Simulation summary

Formula	Space group	Case	lab value	Theory	Remark	Calculated VBM–CBM gap [eV]
hexagonal Y$_{2}$O$_{3}$	P$\bar{3}$m1	-	Y2O3 (Ia-3): band gap = 5.6 eV (approximate value)	DFT-HSE06	-	5.75
LaSc2NC2	P-3m1	on the lattice of LaSc2NO2	-	HISS	-	0.00
ordered TaGe$_{0.25}$Si$_{1.75}$	P4mm	-	-	DFT-PBEsol	-	0.00
PbSi$_{4}$C$_{5}$	Imm2	-	-	DFT-r2SCAN	-	1.09
HfMgN$_{2}$	I4$_{1}$/amd	-	-	DFT-r2SCAN	-	0.89
HfTiOS	P63mc	-	-	r2SCAN+SOC	-	0.00
InPdTi	Cmcm	using the HfPdIn cell parameters	-	DFT (LDA)	-	0.00
chalcopyrite SnZnP$_{2}$	I$\bar{4}$2d	(100) in-plane biaxial strain of +2.4%	unstrained SnZnP2 (I-42d): band gap = 1.45 eV (298 K)	DD-r2SCANH+SOC	-	1.39
FeK$_{2}$GeTe$_{4}$	I$\bar{4}$2m	uniaxial ε_[001] = +1%, ε$_{⊥}$ = 0	-	DFT-HSE06	-	1.04
CuNiZn	Imma	using the MgNiCu cell parameters	-	DFT-r2SCAN	-	0.00
Nb2Co	I4/mcm	-1.5% biaxial strain in the (110) plane	-	DFT-HSE06	-	0.00
zinc-blende GaN	F-43m	-0.8% biaxial strain in the (001) plane	unstrained GaN (cubic, F-43m): band gap = 3.3 eV	r2SCANh	-	2.87
Bi$_{3}$AsSe$_{6}$	R3m	(0001) in-plane biaxial strain of +2%	-	optB86b-vdW	doubtful: the gap is so narrow that the bands may be crossed or inverted	0.09
Hf3N4	Fd-3m	-	Hf3N4 (I-43d): band gap = 2.05 eV (soft X-ray absorption and emission spectroscopy)	DFT-HSE06	-	1.93
SnGe$_{3}$Si$_{8}$	P3m1	-	-	HISS+SOC	-	0.55
Ga$_{2}$NAs	P$\bar{4}$m2	[110]–[001] shear strain: +4.5%	-	DFT-r2SCAN	doubtful: the gap is so narrow that the bands may be crossed or inverted	0.14
AuIn$_{2}$Ni$_{3}$	P6/mmm	-	-	HISS	-	0.00
Sr2LaTaO6	C2/m	on the lattice of Ba2LaTaO6	-	DFT-PBEsol	-	3.51
Al$_{4}$InAs$_{2}$Sb$_{3}$	Cm	under uniaxial strain of +1% in the [010] direction	-	CAM-B3LYP	-	4.35
Mg4SSe2Te	P-4m2	+1.6% uniaxial strain along [110], other dimensions held	-	r2SCAN0	-	3.75
GaInCu$_{2}$Se$_{4}$	I$\bar{4}$	-	-	DFT-HSE06	-	1.10
Y$_{2}$La$_{4}$O$_{9}$	P3m1	-	-	DFT-HSE06	-	5.41
CaK$_{2}$Cl$_{4}$	C2/m	-	-	DD-RSH-CAM	-	8.76
Ga2SbBi	I-42d	-	-	PBEsol+D3	-	0.00
Pd$_{2}$Nb	C2/m	-	-	vdW-DF3-opt2	-	0.00
GaSrCaSi	Amm2	-	-	optB86b-vdW	-	0.00
ZnAu$_{3}$	Pm$\bar{3}$m	-	-	DFT (LDA)	-	0.00
Cs2AgBiCl6 double perovskite	Fm-3m	-0.8% biaxial strain in the (001) plane	unstrained Cs2AgBiCl6 (elpasolite (double perovskite), Fm-3m): band gap = 2.77 eV (powder, indirect)	DFT-HSE06	-	2.76
ordered CdS$_{0.25}$Se$_{0.75}$	R3m	(0001) in-plane biaxial strain of -2%	-	r2SCAN+D3(BJ)	-	1.05
ordered Mg$_{0.4}$Zn$_{0.6}$S	I$\bar{4}$m2	using the Mg$_{2}$Zn$_{3}$Se$_{5}$ cell parameters	-	DFT-PBEsol	-	1.83
Zn$_{6}$Se$_{5}$O	P31m	-	-	DD-RSH-CAM	-	2.20
ordered Sc$_{0.5}$In$_{0.5}$N	R3m	-	-	PBEsol0	-	2.53